SrMn2As2 in P-3m1, No. 164; HSE; theoretical smallest direct gap: 1.85 eV
iseite (Mn2Mo3O8); rVV10; theoretical smallest direct gap: 0.67 eV
cubic perovskite CaZrO3; r2SCANh; theoretical smallest direct gap: 5.13 eV
MnI2 in P-3m1, on the r2SCAN+U+rVV10 structure; r2SCANh; theoretical smallest direct gap: 3.40 eV; vs measured: MnI2 (P-3m1): band gap 4.4 eV (film, 1 layer, scanning tunnelling microscopy and spectroscopy)
Na2Zn3(SeO3)4 in C2/c, No. 15; HSE; theoretical smallest direct gap: 5.31 eV
Ba2BiInSe5 in Cmc21; r²SCAN; theoretical smallest direct gap: 1.69 eV
calcium ferrite-type SrIn2O4; HSEsol; theoretical smallest direct gap: 3.65 eV; vs measured: band gap 3.6 eV (tunnel structure)
Li2MoO3(TeO3) in P21/c, No. 14, at the r2SCAN geometry; LAK; theoretical smallest direct gap: 3.47 eV
CuSCN in Pbca, No. 61, at the r2SCAN geometry; an optimally tuned hybrid with spin-orbit coupling; theoretical smallest direct gap: 4.35 eV; vs measured: CuSCN (rhombohedral beta-CuSCN, R3m): smallest direct gap 3.84 eV (film, UV-vis absorption)
rhombohedral Sb2Te3 in R-3m, No. 166; r²SCAN; theoretical smallest direct gap: 0.58 eV
dioptase (CuSiO3·H2O); r²SCAN; theoretical smallest direct gap: 1.78 eV; vs measured: band gap 3.8 eV (rhombohedral dioptase, hexahydrate, powder, 300 K, UV-VIS reflectance)
Dy2O3 in Ia-3, No. 206, at the r2SCAN geometry; PBE0 (remark: 4f levels left out); theoretical smallest direct gap: 6.22 eV; vs measured: band gap 5.0 eV
orthorhombic LiGaS2; SCAN; theoretical smallest direct gap: 3.61 eV; vs measured: band gap 4.15 eV
CsCl-type TlBr in Pm-3m, No. 221; r2SCAN, corrected for spin-orbit coupling; theoretical smallest direct gap: 2.10 eV; vs measured: smallest direct gap 3.05 eV (optical)
cubic perovskite CsCaCl3 in Pm-3m, No. 221, at the r2SCAN+rVV10 geometry; evGW0; theoretical smallest direct gap: 9.09 eV
CsBa2SnS4Cl in P21/c; r2SCAN0; theoretical smallest direct gap: 4.85 eV
LuMnO3 in P63cm, No. 185; vdW-DF2; theoretical smallest direct gap: 0.68 eV; vs measured: LuMnO3 (P63cm): smallest direct gap 1.5 eV (film, direct Tauc plot)
TmPO4 in I41/amd, No. 141; r²SCAN (remark: 4f levels left out); theoretical smallest direct gap: 6.99 eV
CaZn2N2 in P-3m1; PBE0; theoretical smallest direct gap: 2.52 eV; vs measured: band gap 1.8 eV (trigonal P-3m1, powder, 300 K, diffuse reflectance)
BaSrTi2O6 in Fm-3m, No. 225, at the r2SCAN geometry; r2SCAN0; theoretical smallest direct gap: 4.32 eV; vs measured: BaSrTi2O6 (alloy, Pm-3m): smallest direct gap 3.96 eV (film, optical transmittance)
NaYTe4O10 in P42/nbc, No. 133, at the r2SCAN geometry; HSE06 with spin-orbit coupling; theoretical smallest direct gap: 4.46 eV
VMoO5 in P4/n, No. 85; rev-vdW-DF2; theoretical smallest direct gap: 0.55 eV; vs measured: optical gap 0.9 eV (direct allowed extrapolation, lower of two edges, photoacoustic spectroscopy)
orthorhombic PbCl2, at the r2SCAN+rVV10 geometry; evGW0; theoretical smallest direct gap: 5.94 eV; vs measured: band gap 4.86 eV (probably a direct gap, at an unstated temperature, from optical spectra, on microcrystals embedded in NaCl)
β-GaS in P63/mmc, on the r2SCAN+rVV10 structure; HSE06 with spin-orbit coupling; theoretical smallest direct gap: 2.76 eV; vs measured: smallest direct gap 3.1 eV (hexagonal layered)
Zn2P2S6 in C2/m, on the r2SCAN+rVV10 structure; PBE0; theoretical smallest direct gap: 4.27 eV
Ca10Ge16B6O51 in Pba2, No. 32; optB86b-vdW; theoretical smallest direct gap: 3.08 eV
LiI in Fm-3m; HSE06, corrected for spin-orbit coupling; theoretical smallest direct gap: 4.93 eV; vs measured: band gap 5.9 eV
ilmenite-type MgTiO3, at the r2SCAN geometry; GLLB-SC; theoretical smallest direct gap: 6.04 eV; vs measured: band gap 3.7 eV (geikielite)
Li3NiCoMnO6 in C2, No. 5; HSE; theoretical smallest direct gap: 3.56 eV
NiSO4 in Cmcm; r2SCAN+rVV10; theoretical smallest direct gap: 2.89 eV
Ca3WO6 in P21/c; HSE06, corrected for spin-orbit coupling; theoretical smallest direct gap: 4.90 eV
wurtzite-stannite Li2CdGeS4, at the r2SCAN geometry; r2SCAN0; theoretical smallest direct gap: 4.41 eV; vs measured: band gap 3.05 eV (powder, diffuse reflectance)